Computed values

We ran LDA on a sheet of Ge1 Sb2 Se4 (R3m, no. 160) (number of layers: 2) (remark: doubtful) and found that its work function Φ is 4.80 eV.
When the (100) surface of Co1 Cu1 Ni1 (Imm2, no. 44) (d$_{slab}$ = 4.9 Å) is calculated with PBEsol, the work function Φ is 4.57 eV.
When a (110) film of Bi1 Pb1 (~12 Å slab cut parallel to {100} of the cubic parent structure, with In occupying the outermost Pb sites) is calculated with PBE, the work function Φ is 3.77 eV.
We ran r²SCAN on the (010) surface of B2 Co1 Ni1 (Amm2, no. 38) (d$_{slab}$ = 5.7 Å) and found that its work function Φ is 4.96 eV.
When a sheet of Te2 Zr1 (P$\bar{3}$m1, no. 164) (number of layers: 2) is calculated with PBE+D3(BJ), the work function Φ is 4.88 eV.
When the (001) surface of delta′-Ti$_{2}$N (d$_{slab}$ = 8.8 Å) is calculated with PBE, the work function Φ is 3.53 eV.
When the (100) surface of PtHgPb4 (I422) (15.1 Å film) is calculated with PBE, the work function Φ is 3.78 eV.
When the (11$\bar{2}$0) surface of β-MoSi$_{2}$ (d$_{slab}$ = 8.4 Å) is calculated with r2SCAN+D3(BJ), the work function Φ is 4.34 eV. Measurements on MoSi2 (I4/mmm) find a work function of 4.73 eV.
We ran PBE on the (001) surface of rocksalt SnSb (d$_{slab}$ = 9.3 Å) and found that its work function Φ is 4.24 eV.
When the (001) surface of Cr1 Mo1 Si2 (P2$_{1}$, no. 4) (d$_{slab}$ = 14.1 Å) is calculated with r²SCAN, the work function Φ is 3.99 eV.
When the (100) surface of Fe1 S1 Te1 (Pmn2$_{1}$, no. 31) (d$_{slab}$ = 5.4 Å) is calculated with optB86b-vdW (remark: doubtful), the work function Φ is 4.92 eV.
When the (11$\bar{2}$0) surface of Ni1 Pt1 (P$\bar{6}$m2, no. 187) (d$_{slab}$ = 8.0 Å) is calculated with r²SCAN, the work function Φ is 4.88 eV.
We ran LDA on a sheet of S2 Se2 Sn1 V1 (Pm, no. 6) (1-layer-thick film) (remark: doubtful) and found that its work function Φ is 5.69 eV.
When the (100) surface of Hf1 Se1 Si1 (P4/nmm, no. 129) (d$_{slab}$ = 5.3 Å) is calculated with r²SCAN, the work function Φ is 4.76 eV.
We ran r²SCAN on the (001) surface of Pb3 S1 Se2 (Immm, no. 71) (d$_{slab}$ = 6.5 Å) and found that its work function Φ is 4.56 eV.
We ran PBEsol+D3 on the (010) surface of Cd3 Mg1 S4 (P2$_{1}$/m, no. 11) (d$_{slab}$ = 9.5 Å) and found that its work function Φ is 4.91 eV.
We ran PBEsol on the (110) surface of Heusler Co$_{2}$MnGa (Fm$\bar{3}$m, no. 225) (d$_{slab}$ = 6.0 Å) and found that its work function Φ is 4.74 eV.
We ran r²SCAN on the (010) surface of Pt1 Si1 Ti1 (Pnma, no. 62) (d$_{slab}$ = 9.5 Å) and found that its work function Φ is 4.71 eV.
We ran PBEsol on a (001) film of Mo1 Si6 W2 (approximately 10 Å in thickness, {100}-oriented in the parent tetragonal frame, niobium in place of the outermost tungsten) and found that its work function Φ is 4.88 eV.
We ran PBEsol on the (100) surface of Co3Pd (Imm2) (6.4 Å film) and found that its work function Φ is 4.58 eV.
We ran vdW-DF-C09 on the (010) surface of Hf1 Si4 V1 (Amm2, no. 38) (d$_{slab}$ = 5.4 Å) and found that its work function Φ is 4.43 eV.
We ran PBEsol on the (110) surface of C2 Ta1 Zr1 (P4/mmm, no. 123) (d$_{slab}$ = 6.8 Å) and found that its work function Φ is 3.36 eV.
When the (11$\bar{2}$0) surface of Ag1 Co1 O2 (R$\bar{3}$m, no. 166) (d$_{slab}$ = 7.1 Å) is calculated with PBEsol, the work function Φ is 4.53 eV.
When the (11$\bar{2}$0) surface of Hf1 Se4 Zr1 (R$\bar{3}$m, no. 166) (d$_{slab}$ = 9.9 Å) is calculated with PBEsol, the work function Φ is 4.95 eV.
We ran PBE on the (11$\bar{2}$0) surface of Co1 Ni1 Si4 (R$\bar{3}$m, no. 166) (d$_{slab}$ = 7.5 Å) and found that its work function Φ is 4.96 eV.
We ran LDA on a sheet of Se4 Ta1 Zr1 and found that its work function Φ is 5.17 eV.
We ran PBE on the (11-20) surface of P2-NaCoO2 (P63/mmc) (4.4 Å film) and found that its work function Φ is 3.33 eV.
We ran r2SCAN+D3(BJ) on the (100) surface of BaCu2As2 (I4/mmm) (6.3 Å film) and found that its work function Φ is 3.82 eV.
When the (001) surface of rock-salt TaC (Fm-3m) (4.5 Å film) is calculated with PBE, the work function Φ is 3.25 eV. As measured, it has a work function of 4.3 eV ((001) face, experiment quoted from Aizawa).
We ran PBEsol on the (110) surface of Cu1 Se1 (F$\bar{4}$3m, no. 216) (d$_{slab}$ = 9.6 Å) and found that its work function Φ is 5.66 eV.
When the (110) surface of Au1 In4 (Ccce, no. 68) (d$_{slab}$ = 8.6 Å) is calculated with PBEsol, the work function Φ is 3.83 eV.
We ran r²SCAN on the (10$\bar{1}$0) surface of Ge1 Pd1 Ti1 (P$\bar{6}$2m, no. 189) (d$_{slab}$ = 13.2 Å) and found that its work function Φ is 4.39 eV.